Calculated properties

[r2SCAN] orthorhombic AlGdO₃: average volume per atom = 10.4 A^3/atom [experiment: volume = 10.38 Å³/atom (295 K, diffraction)]
[r2SCAN] V2C (space group P-3m1): average volume per atom = 10.8 A^3/atom [experiment: V2C (Pbcn): volume = 10.99 Å³/atom (diffraction)]